## Ti2MnB6 in R-3m
MACE-MPA-0 (machine-learned potential) results
bulk elastic modulus: 237 GPa

## Zr3CN2 in P-3m1
PET-MAD-S 1.6 (machine-learned potential) results
bulk elastic modulus: 215 GPa

## Bi3SbS3Te3 in Cm
PET-OMat-S (machine-learned potential) results
bulk elastic modulus: 13 GPa

## ZrTiFe2H2 in Amm2
MACE-MPA-0 (machine-learned potential) results
bulk elastic modulus: 151 GPa

## ordered In0.5Ga0.5Se in R3m
PBE+D3(BJ) results
bulk elastic modulus: 29 GPa

## Sc4In4AlGaN10 in Pm
GGA-PBEsol results
bulk elastic modulus: 203 GPa

## CdHg5Se5S in Pm
SevenNet-0+D3(BJ) (machine-learned potential) results
bulk elastic modulus: 41 GPa

## CuInSe2 in P-4m2
r2SCAN+rVV10 results
bulk elastic modulus: 64 GPa
observed: CuInSe2 (I-42d): bulk modulus 72 GPa (X-ray diffraction in a diamond anvil cell)

## Pd3Pt3Si2Ge in Pm
PET-OMat-S (machine-learned potential) results
bulk elastic modulus: 182 GPa

## CsKPdBr4 in Pmmm
GGA-PBE results
bulk elastic modulus: 9 GPa

## Cs2IBr in P4/mmm
DFT-LDA results
bulk elastic modulus: 15 GPa

## PI3 in R-3
PET-OMAD-S+D3(BJ) (machine-learned potential) results
bulk elastic modulus: 22 GPa

## NiSiAs in F-43m
PET-OMat-S (machine-learned potential) results
remark: doubtful: the cell is unstable against strain in DFT
bulk elastic modulus: 130 GPa

## NbWReS6 in Cm
MACE-MPA-0+D3(BJ) (machine-learned potential) results
bulk elastic modulus: 58 GPa

## SnPbZrTiO6 in R3m
GGA-PBEsol results
bulk elastic modulus: 131 GPa

## Si2GeC in P-4m2
PET-OMat-S (machine-learned potential) results
bulk elastic modulus: 113 GPa

## ordered GeTe0.25Se0.75 in R3m
PET-MAD-S 1.6 (machine-learned potential) results
bulk elastic modulus: 27 GPa
observed: GeTe0.25Se0.75 (alloy, P63mc): bulk modulus 20 GPa (synchrotron powder XRD in a diamond anvil cell)

## CdPSe3 in R-3
r2SCAN+D3(BJ) results
bulk elastic modulus: 28 GPa

## Pd2Pt4Ge3 in Amm2
PET-OMAD-S (machine-learned potential) results
bulk elastic modulus: 191 GPa

## luzonite-type In0.25Ga0.75P in P-43m
PBEsol+D3 results
bulk elastic modulus: 84 GPa

## In2AlGaAsSb3 in Amm2
MACE-MPA-0 (machine-learned potential) results
bulk elastic modulus: 46 GPa

## Ga2AlP2As in P3m1
PET-MAD-S 1.6 (machine-learned potential) results
bulk elastic modulus: 74 GPa

## Cu2In2STeSe2 in C2
PET-MAD-S 1.6 (machine-learned potential) results
bulk elastic modulus: 57 GPa

## RuCo3Ni2 in P3m1
PET-OMat-S (machine-learned potential) results
bulk elastic modulus: 195 GPa

## InAlSe3 in R32
DFT-LDA results
bulk elastic modulus: 75 GPa

## In3Ga2P4As in R3m
SevenNet-l3i5 (machine-learned potential) results
bulk elastic modulus: 60 GPa

## InGa4As4Sb in R3m
PET-OMat-S+D3(BJ) (machine-learned potential) results
bulk elastic modulus: 59 GPa

## HfWCN in P3m1
PET-OMAD-S (machine-learned potential) results
bulk elastic modulus: 286 GPa

## Hf3NiSi4 in Pm
PET-OMat-S (machine-learned potential) results
bulk elastic modulus: 114 GPa

## ordered AlP0.75As0.25 in R3m
PET-OMat-S+D3(BJ) (machine-learned potential) results
bulk elastic modulus: 84 GPa

## Si8Ge3C5 in I-4m2
MACE-MPA-0 (machine-learned potential) results
bulk elastic modulus: 133 GPa

## TaNb3Si4C8 in I-4m2
PET-OMat-S (machine-learned potential) results
bulk elastic modulus: 184 GPa